Calculated properties

alpha-Sr2VO4, +1.6% equibiaxial strain in (100) / r2SCAN+D3(BJ)-ATM / volume per atom: 13.3 Å^3/atom [experiment: unstrained Sr2VO4 (I4/mmm): volume = 13.22 Å³/atom (diffraction)]
Ti4IrPd (P4/mmm) / PBEsol / formation energy: -0.59 eV/atom
orthorhombic lanthanum copper oxysulfide (Cmme) / PBEsol / Debye temperature from elastic constants: 279.2 K
InGa4P5 (R3m) / GFN1-xTB (tight binding) (remark: without LO-TO splitting) / ω_max(Γ): 368 cm⁻¹
tetragonal CaMg2Pd2 (I4/mmm) / LDA / electronic density of states near the Fermi level (within about 0.4 eV): 0.375 states/eV per atom
orthorhombic BaMgLa2O5 (Immm) / PBEsol / volume per atom: 15.2 Å^3/atom
beta-trisilicon tetranitride / LDA / computed direct gap Eg,dir: 4.359 eV [experiment: Si3N4 (cubic spinel, Fd-3m): band gap = 4.8 eV (powder, soft X-ray absorption and emission spectroscopy)]
ZrSc3Ag4Ga4 (C2/m) / HISS / electronic density of states near the Fermi level (within about 0.4 eV): 0.458 states/eV per atom / ScAgGa–ZrAgGa mixing energy (P63/mmc endmembers as reference): 4.292 meV/atom
wurtzite indium monophosphide / r2SCAN / lattice parameter a: 4.168 Å / cell length c: 6.843 Å / crystal density: 4.704 g/cm^3 / mean distance to the closest neighbouring atom: 2.555 Å / shortest In–neighbor distance in the first coordination shell: 2.555 Å / maximum distance from In to its first-shell neighbors: 2.563 Å [experiment: InP (F-43m): density = 4.787 g/cm³ (300 K); InP (P63mc): a = 4.142, c = 6.801 Å (nanostructure, X-ray diffraction)]
Ca2LaAlN (P4/mmm) / LDA (remark: doubtful: it includes the strain energy of another functional's geometry) / formation energy: -0.76 eV/atom
hexagonal Mg3Ir2PtIn3 (P-62m) / r2SCAN / volume per atom: 17.7 Å^3/atom
orthorhombic Fr2PdPtH4 (Amm2) / r2SCAN-L / FrPdH2–FrPtH2 mixing energy (Cmcm endmembers as reference): -24.72 meV/atom
trigonal Li3Lu2ScSe6 (P-31m) / r2SCAN / static dielectric constant κ: 19.0
trigonal HfSSe (P-3m1) / LDA+SOC (remark: doubtful: it includes the strain energy of another functional's geometry) / formation energy: -1.49 eV/atom
monoclinic Al2GaB2P5 (Cm), uniaxially strained by +4.5% along [010] / PET-OMAD-S (machine-learned potential) / ΔE vs. the undeformed cell: 14.95 meV/atom / stress along the uniaxial loading direction (positive for tension): 6.389 GPa
monoclinic scandium orthoniobate (P21/c) / PBEsol (remark: without LO-TO splitting) / ω_max(Γ): 822 cm⁻¹
hexagonal CsLiSe (P-6m2), using the CsLiS cell parameters / HSE06+BSE / index of refraction at 589 nm (excitons included): 2.311
tetragonal HfTaIn4 (P4/mmm), -1% equibiaxial strain in (001) / r2SCAN / strain along the (001) plane normal: 0.513 %
tetragonal HfTa2Nb3C6 (P4/mmm) / r2SCAN+D3(BJ)-ATM / volume per atom: 11.3 Å^3/atom
MgMo2Au3 (P4/mmm) / r2SCAN / crystal density: 13.63 g/cm^3 / mean distance to the closest neighbouring atom: 2.783 Å / lattice parameter a: 2.783 Å / cell length c: 12.70 Å / average Au-site bond length (12 nearest neighbors): 2.854 Å
Ga3NAs2 (P3m1) / PBEsol / lattice parameter a: 3.743 Å / cell length c: 9.256 Å / crystal density: 5.517 g/cm^3 / mean distance to the closest neighbouring atom: 2.201 Å / shortest As–neighbor distance in the first coordination shell: 2.363 Å / maximum distance from As to its first-shell neighbors: 2.451 Å
rhombohedral Cu5Ge (R32) / LDA / volume per atom: 11.6 Å^3/atom
orthorhombic Cd3Se2Te (Imm2) / HSE06 / computed direct gap Eg,dir: 1.304 eV
monoclinic ordered In0.25Ga0.25Al0.5Sb0.5As0.5 (Cm), [010] axis strained by +3.6%, remaining dimensions unchanged / PET-MAD-S 1.6 (machine-learned potential) / ΔE vs. the undeformed cell: 10.06 meV/atom / stress along the uniaxial loading direction (positive for tension): 3.244 GPa